DFT results

* B2 ScIr: SCAN+rVV10 (remark: doubtful: it includes the strain energy of another functional's geometry) formation energy -1.17 eV per atom; vs expt.: formation enthalpy -179.4 kJ/mol (powder, direct synthesis calorimetry)
* RbVP2S7 in C2, no. 5, neutral native phosphorus interstitial, 33-atom cell: DFT-PBEsol net μ_spin per cell 5 μ_B, maximum spin magnetic moment on a single atom 1.629 μ_B
* La6NiSn2 in P31m, no. 157, neutral tin vacancy defect, 27-atom cell: DFT-r2SCAN (remark: doubtful: the cells may differ in a second way, such as a distortion that only some of them made, so their differences needn't come from the stated change) average DOS within approximately ±0.4 eV of the Fermi level 1.053 states/eV per atom
* Sr3As2 (100) surface in Immm, no. 71, 9.1 Å film: GAM vacuum work function 2.97 eV
* Ti3Ir2Ge3 (10-10) surface in P-62m, no. 189, 12.2 Å film: DFT-HSE06 (remark: doubtful: it includes the strain energy of another functional's geometry) γ_surf 2.22 J m-2
* BaCaMgMoO6 in F-43m, no. 216: DFT-r2SCAN electron effective mass m* 1.12 m0
* ordered Ga0.375Al0.625As in Pm, no. 6, neutral arsenic vacancy defect (site 5 of 8), 64-atom cell, from the pure elements: r2SCAN+D3(BJ) (remark: doubtful: it includes the strain energy of another functional's geometry) defect formation energy 4.60 eV
* Zr4C2SbAs in P-6m2, neutral Zr vacancy (site 2 of 2), 32-atom cell, from the pure elements: DFT-PBEsol defect formation energy 4.52 eV
* AgVF6 in C2/m, no. 12: DFT-HSE06 calculated band-gap energy 2.08 eV
* LaScPtNiZn4 in Amm2, no. 38: DFT-HSE06 formation energy -0.54 eV per atom
* YIrZn4 in F-43m, no. 216, neutral iridium vacancy defect, 24-atom cell, from the pure elements: DFT-HSE06 (remark: doubtful: it includes the strain energy of another functional's geometry) defect formation energy 3.49 eV
* MgCd2STe2 in Imm2, (010) surface, 6.6 Å film: TM CBM depth below vacuum 3.71 eV